DFT results

crystal, symmetry, case, theory, remark, computed energy gap [eV], experiment
tetragonal BaCd₂AgZn intermetallic, "I4mm, No. 107", -, PBEsol, -, 0.0, -
tetragonal PbTiO3, P4mm, +4.5% biaxial strain in the (110) plane, LDA, -, 1.4, -
trigonal WPt₃S₈ (tungsten platinum sulfide), "P3̄m1, No. 164", -, GFN1-xTB (tight binding), doubtful: it relaxed to a cell whose proportions differ from the given one's by over 8%, 0.0, -
monoclinic CuAgHgSnSe₂Te₂, "C2, No. 5", -, PBEsol, -, 0.0, -
GaSiIO6, P312, -, sX-LDA, -, 2.1, -
rhombohedral NaMg₄Sb₃ (sodium magnesium antimonide), "R3̄m, No. 166", -, HSE06, -, 1.2, -
orthorhombic ordered Zr₀.₇₅Ti₀.₂₅N, "Pmm2, No. 25", -, HSE06, -, 0.0, -
Mg2ZnCd3O6, P1, -, WC, -, 0.7, -
GeSi3, Pmmn, "+3% biaxial strain in the (001) plane, other dimensions held", HSE06, -, 0.9, -
orthorhombic Cu₂In intermetallic, "Cmcm, No. 63", at 8 GPa, HISS, -, 0.0, -
triclinic MgCdZnTe₃ (magnesium cadmium zinc telluride), "P1, No. 1", -, AM05, -, 1.6, -
monoclinic TeSe₂, "C2, No. 5", -3% axial strain along [010] at fixed cross-section, HSE06+D3, -, 1.6, -
tetragonal ordered Hg₀.₅Zn₀.₅S, "I4̄2d, No. 122", -, r²SCAN+D3(BJ)-ATM, -, 1.0, -
hexagonal YNi₂In intermetallic, "P6₃/mmc, No. 194", -, LDA, -, 0.0, -
Cu3PS4, P-43m, on the lattice of Cu3PSe4, HSE06, doubtful, 1.1, -
hexagonal BaSi₂ (barium silicide), "P6₃mc, No. 186", -, SOGGA, -, 0.0, BaSi2 (Pnma): band gap = 1.24 eV (diffuse reflectance)
tetragonal Ba₂AgCu intermetallic, "P4/mmm, No. 123", -, rev-vdW-DF2, -, 0.0, -
orthorhombic ordered Cd₀.₂₅Mg₀.₇₅Se, "Pmm2, No. 25", -, LDA, -, 1.7, -
tetragonal Au₃In intermetallic, "I4/mmm, No. 139", -, HSEsol+SOC, -, 0.0, -
orthorhombic CdMg₂SeTe₂, "C222, No. 21", -, HSE06, -, 1.6, -
Ag2AlInO4, C2/m, -, HSE06, -, 2.2, -
monoclinic SO₃, "P2₁/c, No. 14", under biaxial strain of +0.75% in the (001) plane, rVV10, -, 4.7, -
tetragonal CuIn₅ intermetallic, "P4/mmm, No. 123", -, HSE06, -, 0.0, -
monoclinic ordered Ba₀.₅Sr₀.₅LaF₅, "C2, No. 5", -, HSE06, -, 9.1, -